Compound; Symmetry; Case; Functional; Remark; Result; expt.
Zr2CoGa; P21/m, no. 11; -; LDA; doubtful: it includes the strain energy of another functional's geometry; heat of formation -0.48 eV atom⁻¹; -
stannite-type Cu2CdSiTe4; -; substitutional Ga on the Cu site (Ga_Cu), 1/8 substitution; r²SCAN+D3(BJ); -; calculated E_gap (HOMO-LUMO) 0.000 eV; -
Ba3Mg3Au6Zn2Cd; C2, no. 5; -; SevenNet-l3i5 (machine-learned potential); -; compression modulus 42 GPa; -
skutterudite ThPt4Ge12; -; -; OFR2; -; density of states within about 0.4 eV of the Fermi energy 0.455 states/eV per atom; -
SrHfPd2; P4/mmm; -; HSE; -; calculated band-gap energy 0.00 eV; -
chalcopyrite silver indium diselenide; I-42d, no. 122; substitutional P on the Se site (P_Se), 1/20 substitution; r²SCAN+D3(BJ); -; "calculated maximum bandgap in the neighbourhood of the Fermi energy 0.355 eV; calculated E_gap (HOMO-LUMO) 0.000 eV"; undoped AgInSe2 (chalcopyrite, I-42d): band gap = 1.22 eV (300 K, optical absorption)
Cd2Zn6S5Te3; P3m1, no. 156; substitutional Cu on the Zn site (Cu_Zn) (site 5 of 6), 1/18 substitution; LDA; doubtful: it includes the strain energy of another functional's geometry; ΔE_sub 0.72 eV; -
HfTi3MoIr3; C2/c; -; GGA-PBEsol; -; "density of states within about 0.4 eV of the Fermi energy 0.583 states/eV per atom; energy relative to the composition-weighted average of Ti4MoIr3 and Hf4MoIr3 in their I4/mmm forms 24.62 meV per atom"; -
aluminium diboride; P6/mmm, no. 191; (10-11)-oriented surface, d_slab = 14.2 Å; r²SCAN; doubtful; E_vac − E_F 4.37 eV; -
Ba3Mg2Al7; R-3m, no. 166; substitutional Cd on the Al site (Cd_Al) (6-fold site), 1/28 substitution; r²SCAN; -; "lattice parameter a 6.026 angstrom; cell length c 28.55 angstrom; mean dopant-site bond length (CN = 6) 3.021 angstrom; volumetric strain based on volume per atom 0.616 %"; -
MoCo5; P-62m, no. 189; (10-10)-oriented surface, d_slab = 15.1 Å; r²SCAN; doubtful; "average distance from each atom to its closest neighbor 2.451 angstrom; distance between the top and bottom atomic planes of the slab 13.81 angstrom; minimum interatomic distance 2.354 angstrom"; -
In3Bi3S8; R-3m, no. 166; substitutional Zn on the In site (Zn_In) (6-fold site), 1/6 substitution; r²SCAN; -; "lattice parameter a 8.057 angstrom; cell length c 19.59 angstrom; mean dopant-site bond length (CN = 6) 2.612 angstrom; volumetric strain based on volume per atom -2.298 %"; -
rhombohedral neodymium oxide fluoride; -; (0001)-oriented surface, d_slab = 13.0 Å; HSE; -; maximum site-projected spin moment 2.901 μB; -
TiTa2Ge6; C222, no. 21; (001)-oriented surface, d_slab = 6.7 Å; r²SCAN; -; E_vac − E_F 4.38 eV; -
carborundum; Amm2, no. 38; (010)-oriented surface, d_slab = 9.4 Å; MACE-MPA-0 (machine-learned potential); -; E_surf 1.90 J/m²; SiC (phase not stated): mean surface energy = 2.8 J/m² (ceramic)
Al4GaB7P12; P3m1, no. 156; distant dopant pair; HSE; -; "calculated maximum bandgap in the neighbourhood of the Fermi energy 0.851 eV; calculated E_gap (HOMO-LUMO) 0.851 eV"; -
chromium dinitride; P63/mmc, no. 194; substitutional Nb on the Cr site (Nb_Cr), 1/18 substitution; GAM; -; ΔE_sub -0.04 eV; -
U2S3OCl4; R3m, no. 160; -; MACE-MPA-0+D3(BJ) (machine-learned potential); -; heat of formation -1.51 eV atom⁻¹; -
Ta3In; -; (110) film, about 7 Å thick; mBEEF; -; E_vac − E_F 4.78 eV; -
Ba3W2O9; R-3c, no. 167; substitutional Rh on the W site (Rh_W), 1/4 substitution; r²SCANh; doubtful; calculated maximum bandgap in the neighbourhood of the Fermi energy 2.163 eV; -
Sn2SiGe3; I-4m2, no. 119; neutral Ge-on-Sn antisite (Ge_Sn), 30-atom supercell; LDA; -; density of states within about 0.4 eV of the Fermi energy 0.064 states/eV per atom; -
K2PtTe2; Immm, no. 71; -; MS-PBEl; doubtful; electron band mass 0.40 m₀; -
Zr4S5SeTe2; Pm, no. 6; substitutional As on the S site (As_S) (site 5 of 5), 1/15 substitution; rVV10; doubtful; ΔE_sub 2.12 eV; -
Cd6S2Se3Te; P3m1, no. 156; -; HSE; -; "calculated maximum bandgap in the neighbourhood of the Fermi energy 0.704 eV; calculated E_gap (HOMO-LUMO) 0.704 eV"; -
Y2Ni3ZnGe4; P-4m2, no. 115; -; HISS; -; density of states within about 0.4 eV of the Fermi energy 0.273 states/eV per atom; -
TaNbMoRh; F-43m, no. 216; neutral Rh-on-Nb antisite (Rh_Nb), 32-atom supercell, referenced to the pure elements; r²SCAN; -; E_f 0.13 eV; -
Ga4VO8; C2/m; -; r²SCAN+rVV10; -; "calculated maximum bandgap in the neighbourhood of the Fermi energy 1.252 eV; calculated E_gap (HOMO-LUMO) 0.954 eV"; -
SrB2C2; -; (100) thin film, t_film ≈ 8 Å, surface ∥ parent {110}_tet, Al replacing the outermost B; GGA-PBEsol; -; E_vac − E_F 4.15 eV; -
Rb2ThPbS4; P2/m; Sn substituting for Pb, 1 in 4; GGA-PBEsol; -; ΔE_sub 0.26 eV; -
NaAcPo2; R-3m, no. 166; -; HSE; -; V/N 39.3 Å³/atom; -
ScIrCoGa; F-43m, no. 216; -; PET-OMat-S (machine-learned potential); -; "G_VRH 70.80 GPa; Young's modulus (Voigt–Reuss–Hill average) 186.5 GPa; elastic stiffness c11 243.0 GPa; elastic stiffness c12 132.9 GPa; elastic stiffness c44 83.79 GPa; ν (Hill average) 0.317"; -
trilithium niobate; Pmn21, no. 31; neutral Li-on-Nb antisite (Li_Nb), 32-atom supercell; r²SCAN+D3(BJ); -; "net spin magnetization integrated over the cell 4 μB; maximum site-projected spin moment 1.044 μB"; -